{"formula": "WIr₂", "sg": "C2/m", "xc": "r2SCAN meta-GGA", "mean W–neighbor distance (12 nearest neighbors) [Å]": 2.741}
{"formula": "NbVTe4", "sg": "P-3m1", "case": "1 + 1 superlattice", "xc": "r2SCAN+D3(BJ)", "net spin moment [μB/atom]": 0.3}
{"formula": "B₄SbAsP₂", "sg": "Pm", "case": "superlattice with a 1 + 1 repeat", "xc": "HSE06 hybrid DFT", "ρ [g/cm³]": 4.651, "mean nearest-neighbour distance [Å]": 2.003, "cell length a [Å]": 5.548, "b-axis length [Å]": 3.340, "c-axis length [Å]": 5.817, "conventional-cell β [degrees]": 90.02}
{"formula": "rock-salt lanthanum nitride", "xc": "GGA-PBEsol", "volume [Å³/atom]": 18, "observed": "volume 18.50 Å³/atom (diffraction)"}
{"formula": "ZrRu₂SiGe", "sg": "P4/mmm", "case": "superlattice with a 1 + 1 repeat", "xc": "PBEsol+DMFT", "calculated VBM–CBM gap [eV]": 0.0}
{"formula": "Sn3Ge3S2Se2Te2", "sg": "Pmm2", "case": "1 + 1 superlattice", "xc": "r2SCAN meta-GGA", "volume [Å³/atom]": 27}
{"formula": "YTaS₄", "sg": "P2/m", "xc": "HSE06+D3", "volume [Å³/atom]": 23}
{"formula": "rutile-type calcium bromide", "sg": "P4₂/mnm", "xc": "GGA-PBEsol", "volume [Å³/atom]": 33, "observed": "CaBr2 (Pnnm): volume 32.74 Å³/atom (diffraction)"}
{"formula": "ZrNi₂SiGe", "sg": "I4mm", "case": "superlattice with a 1 + 1 repeat", "xc": "revTPSS", "remark": "doubtful: it includes the strain energy of another functional's geometry", "formation energy [eV per atom]": -0.8}
{"formula": "TaPd₂Ni", "sg": "I4/mmm", "xc": "r2SCAN+rVV10", "formation energy [eV per atom]": -0.4}
{"formula": "Co₄PdPtNi₆", "sg": "P3m1", "case": "superlattice with a 1 + 1 repeat", "xc": "PBEsol+DMFT", "calculated VBM–CBM gap [eV]": 0.0}
{"formula": "Sr₄SbBiO", "sg": "I4mm", "xc": "vdW-DF-cx", "hole conductivity effective mass (directional harmonic mean) [m_e]": 0.232}
{"formula": "Hf₂CrCd", "sg": "P4/mmm", "xc": "HSE06 hybrid DFT", "mean density of states in a window of roughly ±0.4 eV centred on E_F [states/eV per atom]": 0.536, "highest zone-center phonon frequency of the computed cell [cm^-1]": 247.3}
{"formula": "Zr₈Rh₂FeNi", "sg": "P42₁2", "case": "superlattice with a 2 + 2 repeat", "xc": "PET-OMat-S (machine-learned potential)", "bulk modulus B [GPa]": 111}
{"formula": "A15 Cr₃Pt", "xc": "GGA-PBEsol", "calculated VBM–CBM gap [eV]": 0.0}
{"formula": "Ba₂Mg₄Au₂ZnCd", "sg": "P4mm", "case": "superlattice with a 1 + 1 repeat", "xc": "SevenNet-0 (machine-learned potential)", "remark": "doubtful: it relaxed to a cell whose proportions differ from the given one's by over 8%", "bulk modulus B [GPa]": 35}